Calculated properties

compound; space group; case; functional; result; observed
D019 Fe3Ga; -; -; DFT (r2SCAN); volume per atom 12.2 A^3/atom; Fe3Ga (Pm-3m): volume = 12.67 Å³/atom (diffraction)
KAlICl3; Pnma; -; DFT (r2SCAN); volume per atom 33.4 A^3/atom; -
NiMo2O7; C2; -; r2SCAN+U; "site magnetic moment (max.) 1.71 Bohr magnetons; magnetization 0.00 T; energy by which FM order is favored over the best competing order -3 meV per magnetic atom"; -
orthorhombic RbSc2SbS5; Fmmm, no. 69; -; DFT (r2SCAN); enthalpy of formation -1.57 eV/atom; -
trigonal Mn2PtS3Cl2; P-3m1, no. 164; -; r2SCAN+rVV10; "ρ 4.93 g/cm³; energy relative to the most stable decomposition products 16 meV/atom; cohesive energy 4.16 eV/atom"; -
marcasite-type RuP2; Pnnm, no. 58; -; DFT (PBE); "ρ 6.13 g/cm³; energy relative to the most stable decomposition products -75 meV/atom; cohesive energy 5.20 eV/atom"; density = 6.256 g/cm³ (loellingite, 298 K)
trigonal Ge7Te2I10; P-3m1, no. 164; -; r2SCAN+rVV10; enthalpy of formation -0.25 eV/atom; -
orthorhombic LiMgP; Pnma, no. 62; -; LAK; calculated minimum direct band gap 2.41 eV; -
orthorhombic Y2InAs; Cmcm, no. 63; compare: mixture; DFT (PBEsol); GGA-PBEsol bandgap E_g 0.00 eV; -
monoclinic Cu(OH)Cl; P21/c, no. 14; -; r2SCAN+rVV10; volume per atom 12.5 A^3/atom; volume = 12.85 Å³/atom (diffraction)
orthorhombic Sr5CuF12; Cmm2, no. 35; -; DFT (r2SCAN); calculated minimum direct band gap 2.57 eV; -
rhombohedral Ba2BiTaO6; -; -; hybrid DFT (HSE06); calculated minimum direct band gap 3.64 eV; Ba2BiTaO6 (R-3): band gap = 3.2 eV (film, 40 nm, optical absorption)
beta-Mg2P2O7; C2/m; -; DFT (PBE); volume per atom 11.1 A^3/atom; volume = 10.69 Å³/atom (diffraction)
β-CrPO4; -; -; DFT (r2SCAN); calculated minimum direct band gap 2.59 eV; -
trigonal AuOBr; P3m1, no. 156; -; r2SCAN+rVV10; enthalpy of formation -0.04 eV/atom; -
CsMnFeP2; Cmme; transition: Néel; r2SCAN linear response; "paramagnetic Curie temperature θ_p from linear-response theory -3025 K; linear-response magnon bandwidth W 345 meV; spin-wave speed c from linear-response exchange parameters 48.3 km/s"; -